Calculated properties

* Ca3WO6 (space group P21/c), -1.2% biaxial strain in the (100) plane: PET-OMat-S (machine-learned potential) (remark: without LO-TO splitting) highest phonon wavenumber at q = 0 (without LO–TO splitting) 780 cm⁻¹ [experiment: unstrained Ca3WO6 (P21/c): highest zone-centre phonon 811 cm⁻¹ (powder, Raman)]
* V2Al (space group Cmcm), at 9 GPa: PET-OMat-S (machine-learned potential) (remark: without LO-TO splitting) highest phonon wavenumber at q = 0 (without LO–TO splitting) 414 cm⁻¹
* Mg3ZnSeTe3 (space group #8), ε_biax = -0.75% in the (100) plane: r²SCAN (remark: without LO-TO splitting) highest phonon wavenumber at q = 0 (without LO–TO splitting) 293 cm⁻¹
* rhombohedral graphite (carbon) (space group #166): BEEF-vdW (remark: doubtful: it relaxed to a cell whose proportions differ from the given one's by over 8%; without LO-TO splitting) highest phonon wavenumber at q = 0 (without LO–TO splitting) 1560 cm⁻¹ [experiment: C (diamond, Fd-3m): highest zone-centre phonon 1332 cm⁻¹ (single crystal, T2g, Raman)]
* CaScAu2Ga2 (space group P-3m1), at 8 GPa: PBEsol (remark: without LO-TO splitting) highest phonon wavenumber at q = 0 (without LO–TO splitting) 264 cm⁻¹
* AlBAs2 (space group #160), -3% [1-100] uniaxial strain: r²SCAN (remark: without LO-TO splitting) highest phonon wavenumber at q = 0 (without LO–TO splitting) 641 cm⁻¹
* SrNiAuCd (space group #160), ε_biax = +4.5% in the (11-20) plane: HISS (remark: without LO-TO splitting) highest phonon wavenumber at q = 0 (without LO–TO splitting) 189 cm⁻¹
* zinc orthostannate (space group #55): r²SCAN (remark: without LO-TO splitting) highest phonon wavenumber at q = 0 (without LO–TO splitting) 687 cm⁻¹ [experiment: Zn2SnO4 (inverse spinel, Fd-3m): highest zone-centre phonon 667 cm⁻¹ (ceramic, 300 K, Raman spectroscopy)]